We ran r2SCAN on Sc2Se3 (C2/m) and found that its cell volume per atom is 24.2 Å^3/atom.
When Rh4Sn3Pb5 (P-43m, cubic) (uniaxially strained by +2.4% along [110]) is calculated with SevenNet-l3i5 (machine-learned potential), the cell volume per atom is 24.1 Å^3/atom.
When Cd4Zn2Se5Te (Cm, monoclinic) is calculated with r2SCAN, the cell volume per atom is 27.7 Å^3/atom.
We ran EAM (force field) on Co4CuAgAl4 (Pm, monoclinic) (remark: doubtful: it relaxed to a cell whose proportions differ from the given one's by over 8%) and found that its cell volume per atom is 14.0 Å^3/atom.
When Mg3HfZr2Ir3In3 (Imm2) is calculated with MACE-MPA-0+D3(BJ) (machine-learned potential), the cell volume per atom is 17.5 Å^3/atom.
Experimentally, Mn (I-43m) at ambient pressure has a volume of 12.20 Å³/atom (diffraction). We ran CHGNet 0.3.0 (machine-learned potential) on Mn (R-3m) (at 15 GPa) and found that its cell volume per atom is 10.1 Å^3/atom.
We ran PBEsol on SrRu2O6 (P-31m, trigonal) and found that its cell volume per atom is 13.5 Å^3/atom.
When CsKSbF6 (P3m1, trigonal) is calculated with HSE06, the cell volume per atom is 18.7 Å^3/atom.